{"formula": "wurtzite aluminum nitride", "case": "uniaxial strain ∥ [11-20]: -1.5%", "xc": "PBEsol", "V/N [A^3/atom]": 10, "measured": "unstrained AlN (P63mc): volume 10.43 Å³/atom (diffraction)"}
{"formula": "AuAlGa", "sg": "R-3m", "case": "2:2 superlattice", "xc": "r²SCAN", "V/N [A^3/atom]": 18}
{"formula": "ordered Mg0.5Cd0.5S", "sg": "P3m1", "xc": "PBEsol", "V/N [A^3/atom]": 24}
{"formula": "AlB2N2P", "sg": "I-4m2", "case": "-2.4% biaxial strain in the (001) plane", "xc": "PBEsol", "V/N [A^3/atom]": 9}
{"formula": "ordered Ga0.5Al0.5Sb", "sg": "P-4m2", "case": "at 4 GPa", "xc": "PBEsol+D3(BJ)", "V/N [A^3/atom]": 26}
{"formula": "Hf2Al", "sg": "I4/mcm", "xc": "SevenNet-l3i5 (machine-learned potential)", "V/N [A^3/atom]": 20}
{"formula": "BeF2", "sg": "Fm-3m", "xc": "SevenNet-0 (machine-learned potential)", "V/N [A^3/atom]": 8, "measured": "BeF2 (P6222): volume 12.43 Å³/atom (diffraction)"}
{"formula": "D019 Ti3Sn", "xc": "PET-OMat-S (machine-learned potential)", "V/N [A^3/atom]": 18}
{"formula": "ZnAgSb", "sg": "F-43m", "xc": "LDA", "V/N [A^3/atom]": 21}
{"formula": "fcc Ca", "sg": "Fm-3m", "case": "at 6 GPa", "xc": "PET-OMAD-S (machine-learned potential)", "V/N [A^3/atom]": 32, "measured": "Ca (Fm-3m) at ambient pressure: volume 43.63 Å³/atom (299 K, diffraction)"}
{"formula": "ordered Sc0.5In0.5N", "sg": "R-3m", "case": "(10-10) in-plane biaxial strain of +1.2%", "xc": "PBEsol", "V/N [A^3/atom]": 12}
{"formula": "L12 Pd3Sn", "sg": "Pm-3m", "xc": "PBEsol", "V/N [A^3/atom]": 16, "measured": "volume 15.71 Å³/atom (diffraction)"}